ordered W<sub>0.75</sub>Mo<sub>0.25</sub>O<sub>3</sub> (space group P4), -1% (001) biaxial strain
functional: r2SCAN+rVV10
calculated E<sub>g</sub> (direct): 1.282 eV

A15 V<sub>3</sub>Pb, under uniaxial strain of -1.6% in the [111] direction
functional: DFT (PBE)
calculated energy gap: 0.00 eV
experimental value: unstrained V3Pb (A15, Pm-3n): band gap = 0 eV (a metal, no gap)

Mg<sub>2</sub>Co<sub>5</sub>GeC<sub>2</sub> (space group P4/mbm)
functional: DFT (PBE)
formation enthalpy: -0.08 eV per atom

NbSe<sub>2</sub> (niobium diselenide), two-dimensional structure, isotropic in-plane strain of +1%
functional: PET-MAD-S 1.6 (machine-learned potential)
remark: without LO-TO splitting
ω<sub>max</sub>(Γ): 274 cm-1

RbNb<sub>2</sub>O<sub>6</sub> (space group Fd-3m), keeping the RbW<sub>2</sub>O<sub>6</sub> lattice
functional: DFT-LDA
electronic density of states near the Fermi level (within about 0.4 eV): 0.535 states/eV per atom

CuS (space group P63mc)
functional: DFT (PBE)
electronic density of states near the Fermi level (within about 0.2 eV): 0.817 states/eV per atom
mean Fermi speed: 4.122 10⁵ m/s
G<sub>H</sub>: 14.56 GPa
Young's modulus (Voigt–Reuss–Hill average): 41.04 GPa
second-order elastic constant C<sub>11</sub>: 85.32 GPa
second-order elastic constant C<sub>12</sub>: 66.08 GPa

PtCo<sub>3</sub>Sn<sub>2</sub>Si<sub>2</sub> (space group Pm), keeping the PtCo<sub>3</sub>Ge<sub>2</sub>Si<sub>2</sub> lattice
functional: DFT-LDA
electronic density of states near the Fermi level (within about 0.2 eV): 0.471 states/eV per atom

CoNiTi2O6 (space group R3)
functional: DFT (PBEsol)
remark: not the ground state
atomic volume: 9.9 Å³ per atom

MnAg<sub>2</sub>Sn (space group Fm-3m), keeping the MnRh<sub>2</sub>Sn lattice
functional: DFT (PBE)
mean nearest-neighbor separation: 2.724 Å
average distance from the Ag site to its 8 nearest neighbors: 2.724 Å

PbSb2O6-type SrSb2O6 (space group P-31m)
functional: MACE-MPA-0 (machine-learned potential)
atomic volume: 15.0 Å³ per atom
experimental value: volume = 14.35 Å³/atom (294 K, diffraction)

SiO2 (space group Pccn)
functional: r2SCAN meta-GGA
cell length a: 4.714 Å
b-axis lattice constant: 8.066 Å
c: 8.587 Å
volumetric mass density: 2.445 g/cm^3
mean nearest-neighbor separation: 1.608 Å
experimental value: SiO2 (hexagonal): density = 2650 kg/m³ (298 K)

HfSiO4 (space group P-6m2), +2% biaxial strain in the (10-10) plane
functional: WC
atomic volume: 23.6 Å³ per atom
experimental value: unstrained HfSiO4 (I41/amd): volume = 10.73 Å³/atom (diffraction)

Ga4ScAlN6 (space group Cm), -1.2% uniaxial strain along [001]
functional: r2SCAN meta-GGA
longest Al–neighbour distance in the first coordination sphere: 1.930 Å
average lateral strain: 0.353 %

GeSb<sub>2</sub>S<sub>4</sub> (space group R3m), under uniaxial strain of -1% in the [0001] direction
functional: DFT-LDA
calculated E<sub>g</sub> (direct): 0.240 eV

Li2Pd4BiAsO8 (space group P4mm)
functional: SevenNet-0 (machine-learned potential)
atomic volume: 13.3 Å³ per atom

W2NbGeSi5 (space group No. 107)
functional: RPBE
remark: doubtful: it includes the strain energy of another functional's geometry
formation enthalpy: -0.28 eV per atom

ordered ZnSe<sub>0.25</sub>Te<sub>0.75</sub> (space group R3m)
functional: PET-MAD-S 1.6+D3(BJ) (machine-learned potential)
G<sub>H</sub>: 25.35 GPa
Young's modulus (Voigt–Reuss–Hill average): 65.40 GPa
second-order elastic constant C<sub>11</sub>: 90.61 GPa
second-order elastic constant C<sub>12</sub>: 34.10 GPa
second-order elastic constant C<sub>13</sub>: 29.82 GPa
second-order elastic constant C<sub>33</sub>: 98.20 GPa

SnWO<sub>5</sub> (space group Cm)
functional: r2SCAN meta-GGA
m<sub>e</sub>*: 1.70 m0

Ti<sub>2</sub>Ru<sub>4</sub>RhAl<sub>3</sub> (space group P4mm)
functional: PET-OMat-S (machine-learned potential)
B<sub>0</sub>: 197 GPa

ordered Ge<sub>0.2</sub>Si<sub>0.8</sub>C (space group I-4m2)
functional: DFT (PBE)
atomic volume: 10.8 Å³ per atom

FeI<sub>3</sub>O<sub>9</sub> (space group P6<sub>3</sub>)
functional: DFT (PBE)
remark: not the ground state
largest atomic spin magnetic moment: 3.923 μB
experimental value: ordered moment = 4.08 μB (for Fe, 1.6 K, neutron powder diffraction)

Sn5S2Se3 (space group R-3m)
functional: PET-OMat-S (machine-learned potential)
atomic volume: 26.6 Å³ per atom

ordered Hf<sub>0.5</sub>Zr<sub>0.5</sub>S<sub>2</sub> (space group P3m1)
functional: r2SCAN+rVV10
formation enthalpy: -1.87 eV per atom

AuGaAl (space group F-43m), +4.5% (001) biaxial strain
functional: SevenNet-0 (machine-learned potential)
atomic volume: 19.6 Å³ per atom